B2 RuAl (space group Pm-3m) | r2SCAN | shear modulus: 116 GPa | Young's modulus: 297 GPa; vs experiment: shear modulus = 106 GPa (polycrystal, experimental column of Table 8), Young's modulus = 267 GPa
UPt3 (space group P6_3/mmc), ISPIN = 1 | r2SCAN | shear modulus: 56.3 GPa | Young's modulus: 156 GPa
TiCuGe (space group Pnma) | r2SCAN | shear modulus: 65 GPa | Young's modulus: 170 GPa
MgCoGa2 (space group P2_1/c) | r2SCAN | shear modulus: 62 GPa | Young's modulus: 153 GPa